Simulation summary

Calculations on alpha-VSr2O4 (ε_biax = +3% in the (001) plane) with r2SCAN yield an atomic volume of 13.5 Å^3/atom. In the lab, unstrained VSr2O4 (I4/mmm) shows a volume of 13.22 Å³/atom (diffraction).